{"formula": "zinc-blende BP", "sg": "F-43m", "experimental value": "electron mass = 0.67 m_e (zincblende, 300 K)", "xc": "PBE+D3", "electron effective mass [electron masses]": 0.31}
{"formula": "tetragonal TiNbCP", "sg": "P4/mmm, no. 123", "xc": "DFT (PBE)", "remark": "doubtful", "elastic constant C12 [GPa]": 161.2}
{"formula": "orthorhombic TiNbCN", "sg": "Pmm2, no. 25", "xc": "DFT (r2SCAN)", "computed band gap [eV]": 0.00}
{"formula": "tetragonal KHF2", "case": "at 4 GPa", "experimental value": "KHF2 (I4/mcm) at ambient pressure: volume = 13.68 Å³/atom (diffraction)", "xc": "DFT-LDA", "volume [Å³ per atom]": 11.1}
{"formula": "AgInSe2", "sg": "R-3m", "experimental value": "AgInSe2 (I-42d): highest zone-centre phonon = 219 cm⁻¹ (single crystal, polarised far-infrared reflectivity at room temperature)", "xc": "PET-OMAD-S (machine-learned potential)", "remark": "without LO-TO splitting", "highest zone-center phonon [cm⁻¹]": 158}
{"formula": "hcp Sn", "sg": "P6_3/mmc, no. 194", "xc": "DFT (PBEsol)", "remark": "doubtful", "mean Fermi velocity [10⁵ m/s]": 12.48}
{"formula": "cubic GeC7", "sg": "P-43m, no. 215", "xc": "PET-OMAD-S (machine-learned potential)", "bulk modulus [GPa]": 323}
{"formula": "hexagonal PdTe", "experimental value": "density = 9.18 g/cm³ (kotulskite, nickeline type), a = 4.13, c = 5.66 Å (NiAs type)", "xc": "DFT (PBEsol)", "density [g/cm³]": 9.247, "mean distance to the nearest neighbour [Å]": 2.781, "lattice constant a [Å]": 4.158, "lattice constant c [Å]": 5.612, "mean distance from the Pd site to its 8 nearest neighbours [Å]": 2.787}
{"formula": "trigonal ScAl2N3", "sg": "P3m1, no. 156", "case": "+3% uniaxial strain along [0001], other dimensions held", "xc": "PBE+D2", "remark": "doubtful", "hole mass (harmonic mean over directions) [m_e]": 1.018}
{"formula": "rhombohedral GaBAs2", "sg": "R3m, no. 160", "xc": "DFT (PBEsol)", "elastic Debye temperature [K]": 438.4}
{"formula": "rhombohedral ordered YSc0.5In0.5N2", "sg": "R-3m, no. 166", "xc": "DFT (PBE)", "electron effective mass [electron masses]": 0.40}
{"formula": "lithium niobite (LiNbO2)", "experimental value": "a = 2.9, c = 10.46 Å (experimental value quoted from earlier work)", "xc": "DFT (PBEsol)", "lattice constant a [Å]": 2.892, "lattice constant c [Å]": 10.39, "density [g/cm³]": 5.818, "mean distance to the nearest neighbour [Å]": 2.110, "shortest distance from O to its first shell of neighbours [Å]": 2.105, "longest distance from O to its first shell of neighbours [Å]": 2.126}
{"formula": "tetragonal NiCoSi2", "sg": "P4/mmm, no. 123", "xc": "DFT (PBEsol)", "volume [Å³ per atom]": 10.6}
{"formula": "zinc-blende AlP", "sg": "F-43m", "case": "-1.5% biaxial strain in the (001) plane", "experimental value": "unstrained AlP (F-43m): band gap = 2.43 eV", "xc": "HSE06@PBE", "computed band gap [eV]": 2.18}
{"formula": "alpha-WB", "sg": "I4_1/amd, no. 141", "xc": "PET-OMAD-S (machine-learned potential)", "remark": "without LO-TO splitting", "highest zone-center phonon [cm⁻¹]": 631}
{"formula": "TaNi2Ga", "sg": "Fm-3m", "xc": "DFT-LDA", "formation energy [eV per atom]": -0.41}